Calculated properties

According to PET-OMat-S (machine-learned potential), Pt2ZnGa2 (P-3m1) has a shear modulus (Hill average) of 45.07 GPa, a Young's modulus (Hill average) of 121.2 GPa, an elastic constant C11 of 181.2 GPa, an elastic constant C12 of 90.86 GPa, an elastic constant C13 of 106.2 GPa and an elastic constant C33 of 210.5 GPa.

At the SevenNet-l3i5 (machine-learned potential) level, orthorhombic Ti$_3$GeO (No. 63) shows a volume of 13.3 Å³/atom.

At the DFT-HSE06 level, orthorhombic Mn$_5$Os (No. 38) shows a calculated band gap of 0.00 eV.

At the DFT-PBEsol level, FeCo3Pt4Ni6 (Pm) shows a formation energy of 0.03 eV/atom.

According to PBEsol+D3(BJ), Pb3CGe2 (P-4m2) has a density of states within about 0.4 eV of the Fermi level of 0.271 states/eV per atom.

According to SevenNet-0 (machine-learned potential), ZnZrF6 (P-31c) (on the lattice of ZnTiF6) has a shear modulus (Hill average) of 23.79 GPa, a Young's modulus (Hill average) of 60.36 GPa, an elastic constant C11 of 61.29 GPa, an elastic constant C12 of 25.97 GPa, an elastic constant C13 of 34.94 GPa and an elastic constant C33 of 86.30 GPa.

At the rMS-RPBEl level, CrAl (Fd-3m) (+3% biaxial strain in the (110) plane) shows a largest spin moment on one atom of 2.865 μB, an energy relative to the unstrained cell of 17.04 meV/atom and a mean in-plane stress, positive in tension of 6.193 GPa.

According to PET-OMAD-S (machine-learned potential), orthorhombic Ba$_2$Lu$_2$S$_5$ (No. 46) has a volume of 28.2 Å³/atom.

According to DFT-r2SCAN, trigonal ZrTiVN$_3$ (No. 156) (+2.4% (0001) biaxial strain) has a lattice constant a of 3.141 Å, a lattice constant c of 7.269 Å, a density of 6.205 g/cm³, a mean distance to the nearest neighbour of 2.158 Å, a longest distance from N to its first shell of neighbours of 2.262 Å and a strain normal to the (0001) plane of -2.048 %.

Experimentally, unstrained Mn3Sn (hexagonal, AB-stacked breathing kagome, P63/mmc) has an ordered moment of 3 μB (for Mn, neutron diffraction). At the OFR2 level, Mn3Sn (Fm-3m) (-4.5% uniaxial strain along [001], other dimensions held) (remark: not the ground state) shows a density of states within about 0.2 eV of the Fermi level of 0.880 states/eV per atom, a mean Fermi velocity of 2.012 10⁵ m/s, a spin polarisation near the Fermi level of 31.84 % and a largest spin moment on one atom of 2.891 μB.

According to rev-vdW-DF2, monoclinic CrAs$_3$Se$_6$S$_2$ (No. 12) has a formation energy of -0.18 eV/atom.

According to DFT-PBEsol, hexagonal La$_2$PtBi$_2$ (No. 194) has a formation energy of -0.97 eV/atom.

Measurements on unstrained Ti2O3 (α-Al2O3 type, R-3c) find a bulk modulus of 207.63 GPa (296 K, adiabatic, Hill average of single-crystal constants, ultrasonic pulse). At the MACE-MPA-0 (machine-learned potential) level, cubic titanium(III) oxide (No. 206) (constrained to the Mn$_2$O$_3$ lattice) shows a bulk modulus of 130 GPa.

According to TASK, rhombohedral La$_3$Au$_3$Bi$_2$AsH$_3$ (No. 146) has a hole mass (harmonic mean over directions) of 0.190 m_e.

According to DFT-HSE06, cubic Cs$_2$NaCoC$_6$N$_6$ (No. 225) has a lattice constant a of 10.96 Å, a density of 2.544 g/cm³, a mean distance to the nearest neighbour of 1.627 Å, a shortest distance from Cs to its first shell of neighbours of 3.885 Å and a longest distance from Cs to its first shell of neighbours of 3.970 Å.

According to CHGNet 0.3.0 (machine-learned potential), Pb2CoWO6 (C2/m) has a lowest optical phonon at the zone centre (negative if imaginary) of 25.81 cm⁻¹.

At the GLLB-SC level, monoclinic ordered ScGa$_2$Al$_{0.5}$In$_{0.5}$O$_6$ (No. 5) (remark: doubtful: the differences between the cells may be largely numerical noise or rounding) shows a hole mass (harmonic mean over directions) of 2.813 m_e.

According to HISS+SOC, rhombohedral LaYSbBi (No. 160) ([11$\bar{2}$0] axis strained uniaxially by -1%) has a calculated band gap of 0.00 eV.

According to GFN1-xTB (tight binding), hexagonal titanium (No. 191) ([0001] axis strained uniaxially by +0.5%) has an energy relative to the unstrained cell of 0.481 meV/atom and a uniaxial stress, positive in tension of 1.029 GPa.

At the DFT-PBEsol level, rhombohedral Nb$_2$W$_5$ (No. 166) (-2% (11$\bar{2}$0) biaxial strain) shows a density of states within about 0.2 eV of the Fermi level of 0.412 states/eV per atom, an energy relative to the unstrained cell of 20.35 meV/atom and a mean in-plane stress, positive in tension of -10.14 GPa.

At the DFT-r2SCAN level, monoclinic YScN$_2$ (No. 5) (remark: doubtful) shows a mean electron effective mass of 0.23 m_e.

According to MACE-MPA-0 (machine-learned potential), tetragonal Mn$_3$PtN (No. 115) (remark: doubtful) has a shear modulus (Hill average) of 91.48 GPa, a Young's modulus (Hill average) of 228.7 GPa, a Poisson's ratio (Hill average) of 0.250, a longitudinal speed of sound in a polycrystal of 5.130 km/s, a transverse speed of sound in a polycrystal of 2.962 km/s and an elastic Debye temperature of 428.7 K.

At the r2SCANh level, trigonal Mg$_4$Zn$_2$S$_3$Te$_3$ (No. 156) (at 3 gigapascals) shows a calculated band gap of 2.62 eV.

At the BEEF-vdW level, CaAuBi (P63/mmc) (at 8 GPa) (remark: doubtful: it relaxed to a cell whose proportions differ from the given one's by over 8%) shows a calculated band gap of 0.00 eV.

At the DFT-HSE06 level, orthorhombic Pd$_3$ZnO$_6$ (No. 65) ([010] axis strained uniaxially by -1.5%) shows a volume of 10.8 Å³/atom.

Experiment gives Li2AgIn (F-43m) a volume of 17.74 Å³/atom (diffraction). At the DFT-PBEsol level, cubic Li$_2$AgIn (No. 216) shows a volume of 17.0 Å³/atom.

According to DFT-PBEsol, Ag4Cu3Al (I4/mmm) has a lowest optical phonon at the zone centre (negative if imaginary) of 89.27 cm⁻¹.

According to DFT-PBEsol, monoclinic SnPbGe$_2$ (No. 8) has a calculated band gap of 0.00 eV.

According to DFT-HSE06, trigonal V$_2$CrS$_4$Se$_2$ (No. 156) (+2.25% (0001) biaxial strain) has a calculated band gap of 0.00 eV.

At the DFT (LDA) level, C16H11IO (P1) (remark: doubtful: it includes the strain energy of another functional's geometry) shows a formation energy of -0.05 eV/atom.

According to MACE-MPA-0 (machine-learned potential), hexagonal YbAu$_3$B$_2$ (No. 191) (remark: doubtful: it relaxed to a cell whose proportions differ from the given one's by over 8%; without LO-TO splitting) has a highest zone-center phonon frequency of 414 cm-1.

At the DFT-r2SCAN level, trigonal LaLiCdAs$_2$ (No. 156) (biaxially strained by +1.5% in the (0001) plane, cell otherwise fixed) shows a hole mass (harmonic mean over directions) of 0.261 m_e, an energy relative to the unstrained cell of 4.676 meV/atom and a mean in-plane stress, positive in tension of 2.011 GPa.